DFT results

PBEsol predicts that hexagonal SiSbAsO$_7$ (space group P6$_3$, no. 173) (20 GPa) has a computed E$_{gap}$ of 2.2 eV.
GFN1-xTB (tight binding) gives CoNi3Si8 (space group R-3m) (+0.5% biaxial strain in the (0001) plane) a ΔE vs. the undeformed cell of 0.327 meV/atom and a ⟨σ$_∥$⟩ (tension positive) of 0.748 GPa.
SevenNet-0 (machine-learned potential) predicts that tetragonal TaGeSi (space group I4mm, no. 107) has an atomic volume of 16 Å^3/atom.
PBEsol gives Chevrel-phase Mo$_6$SnS$_8$ a heat of formation of -0.8 eV atom⁻¹.
r2SCAN gives a sheet of Ti2Te3S (+1.5% biaxial strain in its plane) a computed E$_{gap}$ of 0.0 eV.
PBEsol predicts that TiHfO4 (space group Cmmm) has a m$_e$* of 0.97 m₀.
r2SCAN+D3(BJ) gives hexagonal CdTe an atomic volume of 34 Å^3/atom. In the lab, CdTe (F-43m) shows a volume of 34.01 Å³/atom (diffraction).
HSE06@PBE gives tetragonal ordered Ge$_{0.5}$Si$_{0.5}$O$_2$ (space group P$\bar{4}$2$_1$m, no. 113) ((001)-plane biaxial strain: +2.4%) a computed E$_{gap}$ of 4.7 eV.
PBE predicts that TiSnNbTe6 (space group Cm) (remark: doubtful: it includes the strain energy of another functional's geometry) has a heat of formation of -0.4 eV atom⁻¹.
r2SCAN gives monoclinic ordered Ga$_{0.5}$Al$_{0.5}$As (space group Cm, no. 8) ((001)-plane biaxial strain: +1%) a directional harmonic mean hole mass ⟨1/m$_h$*⟩⁻¹ of 0.232 m₀, a ΔE vs. the undeformed cell of 1.930 meV/atom and a ⟨σ$_∥$⟩ (tension positive) of 1.381 GPa.
r2SCAN predicts that hexagonal ZrNi$_2$Sb (space group P6$_3$/mmc, no. 194) has an average DOS within approximately ±0.2 eV of the Fermi level of 0.699 states/eV per atom.
LDA gives trigonal YScInN$_3$ (space group P3m1, no. 156) a second-order elastic constant C$_{33}$ of 359.1 GPa and a second-order elastic constant C$_{44}$ of 95.06 GPa.
PET-MAD-S 1.6 (machine-learned potential) gives Pb2MoO5 (space group C2/m) (+3% uniaxial strain along [100], other dimensions held) a ΔE vs. the undeformed cell of 3.128 meV/atom and an applied uniaxial stress (σ > 0 for tension) of 1.877 GPa.
HSE06@PBE predicts that monoclinic ordered MoS$_{0.5}$SeTe$_{0.5}$ (space group Pm, no. 6) (-2% strain applied along the [010] axis) has a computed E$_g$^dir of 1.360 eV.
rev-vdW-DF2 gives trigonal YGe$_2$SbTe$_5$ (space group P3m1, no. 156) (4 GPa) (remark: doubtful) a m$_e$* of 0.17 m₀.
PBEsol predicts that LaVTaO6 (space group P312) has a computed E$_{gap}$ of 0.0 eV.
PBEsol gives tetragonal ordered BaZr$_{0.5}$Ti$_{0.5}$O$_3$ (space group P4/mmm, no. 123) (-1.5% strain applied along the [001] axis) an atomic volume of 14 Å^3/atom.
PBEsol+D3(BJ) gives InGaN2 (space group F-43m) (remark: doubtful: it includes the strain energy of another functional's geometry) a heat of formation of -0.3 eV atom⁻¹.
PBEsol predicts that trigonal Li$_2$CuN (space group P3m1, no. 156) has an atomic volume of 11 Å^3/atom.
PBE+D3(BJ) predicts that Al3B5N8 (space group P3m1) has an average DOS within approximately ±0.4 eV of the Fermi level of 0.193 states/eV per atom.
r2SCAN predicts that trigonal CrMnSe$_2$ (space group P$\bar{3}$m1, no. 164) (10 GPa) (remark: not the ground state) has an average DOS within approximately ±0.2 eV of the Fermi level of 0.441 states/eV per atom, a spin polarization around the Fermi energy of 18.47 % and a largest atomic spin magnetic moment of 3.873 μ_B.
r2SCAN gives trigonal TiO$_2$ (space group P3$_1$21, no. 152) (+0.5% strain applied along the [11$\bar{2}$0] axis) an average transverse strain of -0.184 %.
LDA gives CoNiO2 (space group P2/m) (+2.4% biaxial strain in the (001) plane, other dimensions held) a magnetic moment per atom of 0.0 Bohr magnetons per atom.
PBEsol+U predicts that monoclinic ordered Sn$_{0.5}$Si$_{0.5}$O$_2$ (space group P2$_1$/c, no. 14) has a computed E$_{gap}$ of 1.6 eV.
optB88-vdW predicts that a free-standing 2D crystal of MoReSe$_4$ (uniaxial Δa/a$_0$ = +2.25% at fixed transverse dimensions, with a the shortest lattice vector) has a workfunction of 4.5 eV.
r2SCAN gives rhombohedral Sc$_2$LuAlO$_6$ (space group R3, no. 146) a m$_e$* of 1.92 m₀.
MACE-MPA-0 (machine-learned potential) gives tetragonal BaLaBi (space group I4/mmm, no. 139) a heat of formation of -0.8 eV atom⁻¹.
PBEsol gives chalcopyrite MgSiN$_2$ (+1% strain applied along the [001] axis) a directional harmonic mean hole mass ⟨1/m$_h$*⟩⁻¹ of 1.446 m₀, a ΔE vs. the undeformed cell of 0.255 meV/atom and an applied uniaxial stress (σ > 0 for tension) of 0.789 GPa.
PBEsol gives tetragonal ZrAg (space group P4/mmm, no. 123) a v$_L$ (polycrystal) of 4.336 km/s, a polycrystalline transverse sound velocity of 2.047 km/s and a Debye temperature from elastic constants of 257.4 K.
PBEsol predicts that monoclinic AuCu$_7$O$_4$ (space group P2/m, no. 10) has a computed E$_{gap}$ of 0.4 eV.
PBE predicts that a free-standing 2D crystal of PtPdSe$_2$S$_2$ (remark: doubtful) has a directional harmonic mean hole mass ⟨1/m$_h$*⟩⁻¹ of 1.040 m₀.
PBE gives tetragonal Ge$_2$InTaO$_6$ (space group P4/mmm, no. 123) a ρ of 6.584 g/cm³, an average nearest-neighbor distance ⟨d$_{NN}$⟩ of 2.133 Å, a lattice parameter along the a axis of 4.058 Å, a lattice constant c of 8.224 Å and a mean distance d$_{avg}$ of the 12 nearest atoms from the Ge site of 2.902 Å.